Compound; Space group; System; Functional; Remark; Result; experiment
PtIr2NiSi4; Pm, monoclinic; -; PET-OMat-S (machine-learned potential); -; "isotropic shear modulus μ (Hill approximation) 88.11 GPa; E_VRH 229.3 GPa"; -
CaLa2TiO6; P21/c, monoclinic; -; MACE-MPA-0 (machine-learned potential); -; "isotropic shear modulus μ (Hill approximation) 62.83 GPa; E_VRH 163.8 GPa; VRH Poisson's ratio 0.304; longitudinal sound velocity v_l (polycrystalline) 6.335 km s⁻¹; aggregate shear-wave velocity V_S 3.364 km s⁻¹; θ_D^el 466.5 K"; -
GaAs; P4/mmm, tetragonal; -; GGA-PBE; -; "isotropic shear modulus μ (Hill approximation) 14.79 GPa; E_VRH 40.64 GPa; elastic tensor component C11 143.4 GPa; elastic tensor component C12 14.62 GPa; elastic tensor component C13 30.80 GPa; elastic tensor component C33 65.97 GPa"; "GaAs (F-43m): Young's modulus 116 GPa; GaAs (zincblende, F-43m): shear modulus 48.8 GPa (isotropic polycrystal average)"
CrCo2NiB4; Pm, monoclinic; -; MACE-MPA-0 (machine-learned potential); -; "isotropic shear modulus μ (Hill approximation) 121.0 GPa; E_VRH 315.6 GPa; VRH Poisson's ratio 0.304; longitudinal sound velocity v_l (polycrystalline) 7.809 km s⁻¹; aggregate shear-wave velocity V_S 4.140 km s⁻¹; θ_D^el 688.9 K"; -
wurtzite InAs; P63mc; -; GGA-PBEsol; -; "isotropic shear modulus μ (Hill approximation) 25.42 GPa; E_VRH 66.18 GPa; elastic tensor component C11 92.13 GPa; elastic tensor component C12 41.87 GPa; elastic tensor component C13 30.87 GPa; elastic tensor component C33 108.7 GPa"; InAs (F-43m): shear modulus 29.5 GPa (isotropic average of measured elastic constants), Young's modulus 74 GPa
fluorite-type PtAl2; -; -; PET-MAD-S 1.6 (machine-learned potential); -; "isotropic shear modulus μ (Hill approximation) 33.31 GPa; E_VRH 91.86 GPa; elastic tensor component C11 170.0 GPa; elastic tensor component C12 104.6 GPa; elastic tensor component C44 33.72 GPa; VRH Poisson's ratio 0.379"; -
ordered Ge0.9Si0.1; Imm2, orthorhombic; -; PET-OMat-S (machine-learned potential); -; "isotropic shear modulus μ (Hill approximation) 44.35 GPa; E_VRH 106.0 GPa"; -
ZrVCN; P4/mmm; on the lattice of ZrNbCN; MACE-MPA-0 (machine-learned potential); -; "isotropic shear modulus μ (Hill approximation) 126.4 GPa; E_VRH 305.5 GPa; elastic tensor component C11 376.5 GPa; elastic tensor component C12 103.5 GPa; elastic tensor component C13 77.65 GPa; elastic tensor component C33 311.1 GPa"; -
InGaNAs; I212121, orthorhombic; -; GGA-PBE; -; "isotropic shear modulus μ (Hill approximation) 39.50 GPa; E_VRH 102.1 GPa; VRH Poisson's ratio 0.292; Vickers hardness H_V from an empirical formula 5.965 GPa; longitudinal sound velocity v_l (polycrystalline) 4.795 km s⁻¹; aggregate shear-wave velocity V_S 2.599 km s⁻¹"; -
YLuTa2O8; C2; -; MACE-MPA-0 (machine-learned potential); -; "isotropic shear modulus μ (Hill approximation) 71.06 GPa; E_VRH 185.3 GPa"; -
YScGaN3; Pmmm, orthorhombic; -; PET-MAD-S 1.6+D3(BJ) (machine-learned potential); -; "isotropic shear modulus μ (Hill approximation) 100.6 GPa; E_VRH 256.3 GPa; VRH Poisson's ratio 0.274; longitudinal sound velocity v_l (polycrystalline) 7.502 km s⁻¹; aggregate shear-wave velocity V_S 4.185 km s⁻¹; θ_D^el 608.7 K"; -
InTe; P63/mmc, hexagonal; -; PBE+D3(BJ); -; "isotropic shear modulus μ (Hill approximation) 13.20 GPa; E_VRH 33.41 GPa; elastic tensor component C11 51.68 GPa; elastic tensor component C12 17.01 GPa; elastic tensor component C13 11.26 GPa"; -
B1 InN; -; -; r²SCAN; -; "isotropic shear modulus μ (Hill approximation) 109.6 GPa; E_VRH 275.3 GPa; elastic tensor component C11 296.4 GPa; elastic tensor component C12 133.5 GPa; elastic tensor component C44 133.8 GPa"; -
Ca4CSeI2; C2/m, monoclinic; -; MACE-MPA-0 (machine-learned potential); -; "isotropic shear modulus μ (Hill approximation) 22.68 GPa; E_VRH 56.05 GPa; VRH Poisson's ratio 0.235; longitudinal sound velocity v_l (polycrystalline) 4.174 km s⁻¹; aggregate shear-wave velocity V_S 2.455 km s⁻¹; θ_D^el 267.2 K"; -
LuY2N3; P-3m1, trigonal; -; GGA-PBEsol; -; "isotropic shear modulus μ (Hill approximation) 136.9 GPa; E_VRH 327.1 GPa; elastic tensor component C11 358.8 GPa; elastic tensor component C12 86.41 GPa; elastic tensor component C13 89.53 GPa; elastic tensor component C33 356.8 GPa"; -
LaMnAsBi; I4/mmm; -; PET-OMat-S (machine-learned potential); -; "isotropic shear modulus μ (Hill approximation) 38.97 GPa; E_VRH 96.16 GPa; elastic tensor component C11 113.1 GPa; elastic tensor component C12 49.24 GPa; elastic tensor component C13 36.24 GPa; elastic tensor component C33 82.75 GPa"; -
CaCuO2; P4/mmm; -; PET-OMat-S (machine-learned potential); -; "isotropic shear modulus μ (Hill approximation) 63.57 GPa; E_VRH 163.0 GPa; elastic tensor component C11 284.0 GPa; elastic tensor component C12 154.1 GPa; elastic tensor component C13 34.24 GPa; elastic tensor component C33 182.0 GPa"; -
ZnO; F-43m, cubic; -; r²SCAN+rVV10; -; "isotropic shear modulus μ (Hill approximation) 39.20 GPa; E_VRH 108.4 GPa; elastic tensor component C11 178.7 GPa; elastic tensor component C12 141.9 GPa; elastic tensor component C44 64.65 GPa"; "ZnO (P63mc): Young's modulus 124 GPa (298 K); ZnO (wurtzite, P63mc): shear modulus 43 GPa (Voigt average from measured single-crystal stiffnesses)"
In4TeSe2S; P3m1, trigonal; -; MACE-MPA-0+D3(BJ) (machine-learned potential); -; "isotropic shear modulus μ (Hill approximation) 11.12 GPa; E_VRH 29.20 GPa; elastic tensor component C11 58.18 GPa; elastic tensor component C12 21.76 GPa; elastic tensor component C13 10.66 GPa; elastic tensor component C33 39.31 GPa"; -
fluorite-type CoSi2; Fm-3m, cubic; -; CHGNet 0.3.0 (machine-learned potential); -; "isotropic shear modulus μ (Hill approximation) 25.64 GPa; E_VRH 73.07 GPa; elastic tensor component C11 196.1 GPa; elastic tensor component C12 145.8 GPa; elastic tensor component C44 25.94 GPa; VRH Poisson's ratio 0.425"; Young's modulus 160 GPa, C11 225 GPa (single crystal, 298 K, ultrasonic), C12 138 GPa (single crystal, 298 K, ultrasonic), C44 84 GPa (single crystal, 298 K, ultrasonic)
Cs2MoCdF6; Fm-3m, cubic; -; r²SCAN; doubtful; "isotropic shear modulus μ (Hill approximation) 15.77 GPa; E_VRH 42.14 GPa; elastic tensor component C11 69.32 GPa; elastic tensor component C12 29.66 GPa; elastic tensor component C44 13.52 GPa; VRH Poisson's ratio 0.336"; -
Ir3MgN; Pm-3m, cubic; -; PET-OMat-S (machine-learned potential); -; "isotropic shear modulus μ (Hill approximation) 78.90 GPa; E_VRH 212.5 GPa; elastic tensor component C11 351.0 GPa; elastic tensor component C12 171.2 GPa; elastic tensor component C44 72.31 GPa; VRH Poisson's ratio 0.347"; -
InGa2BSb4; Pmm2, orthorhombic; -; PET-OMat-S (machine-learned potential); -; "isotropic shear modulus μ (Hill approximation) 26.88 GPa; E_VRH 68.29 GPa; VRH Poisson's ratio 0.270; Vickers hardness H_V from an empirical formula 4.059 GPa; longitudinal sound velocity v_l (polycrystalline) 3.931 km s⁻¹; aggregate shear-wave velocity V_S 2.206 km s⁻¹"; -
Ca2TiMnO6; P4/mmm, tetragonal; -; PET-OMat-S (machine-learned potential); -; "isotropic shear modulus μ (Hill approximation) 103.2 GPa; E_VRH 255.6 GPa; elastic tensor component C11 307.3 GPa; elastic tensor component C12 114.4 GPa; elastic tensor component C13 80.35 GPa; elastic tensor component C33 303.1 GPa"; -
NbWSi4; F222, orthorhombic; -; PET-OMat-S (machine-learned potential); -; "isotropic shear modulus μ (Hill approximation) 117.7 GPa; E_VRH 291.9 GPa"; -
CSi3; P3m1, trigonal; -; GFN1-xTB (tight binding); -; "isotropic shear modulus μ (Hill approximation) 63.10 GPa; E_VRH 160.1 GPa; elastic tensor component C11 191.5 GPa; elastic tensor component C12 60.59 GPa; elastic tensor component C13 67.23 GPa; elastic tensor component C33 281.6 GPa"; -
Zn3PbSn2P6; P-4m2, tetragonal; -; SevenNet-l3i5 (machine-learned potential); -; "isotropic shear modulus μ (Hill approximation) 28.10 GPa; E_VRH 72.80 GPa; elastic tensor component C11 106.1 GPa; elastic tensor component C12 27.68 GPa; elastic tensor component C13 46.36 GPa; elastic tensor component C33 81.53 GPa"; -
Li2MgPb; Fm-3m, cubic; -; MACE-MPA-0 (machine-learned potential); -; "isotropic shear modulus μ (Hill approximation) 12.51 GPa; E_VRH 31.65 GPa; elastic tensor component C11 25.43 GPa; elastic tensor component C12 21.01 GPa; elastic tensor component C44 31.88 GPa; VRH Poisson's ratio 0.265"; -
Bi2O2Te; I4/mmm; on the lattice of Bi2O2Se; GGA-PBEsol; -; "isotropic shear modulus μ (Hill approximation) 53.11 GPa; E_VRH 138.7 GPa; elastic tensor component C11 191.3 GPa; elastic tensor component C12 117.1 GPa; elastic tensor component C13 83.25 GPa; elastic tensor component C33 144.0 GPa"; -
Eu3PBi; P-6m2, hexagonal; -; PET-OMat-S (machine-learned potential); -; "isotropic shear modulus μ (Hill approximation) 5.30 GPa; E_VRH 14.93 GPa; elastic tensor component C11 34.61 GPa; elastic tensor component C12 32.51 GPa; elastic tensor component C13 13.48 GPa; elastic tensor component C33 57.42 GPa"; -
L12 PtCu3; -; -; EAM (force field); -; "isotropic shear modulus μ (Hill approximation) 51.71 GPa; E_VRH 140.3 GPa; elastic tensor component C11 196.4 GPa; elastic tensor component C12 146.4 GPa; elastic tensor component C44 83.80 GPa; VRH Poisson's ratio 0.357"; -
NbAl2; P6/mmm, hexagonal; -; PET-MAD-S 1.6 (machine-learned potential); -; "isotropic shear modulus μ (Hill approximation) 73.77 GPa; E_VRH 188.8 GPa; elastic tensor component C11 222.3 GPa; elastic tensor component C12 111.3 GPa; elastic tensor component C13 79.32 GPa; elastic tensor component C33 304.3 GPa"; -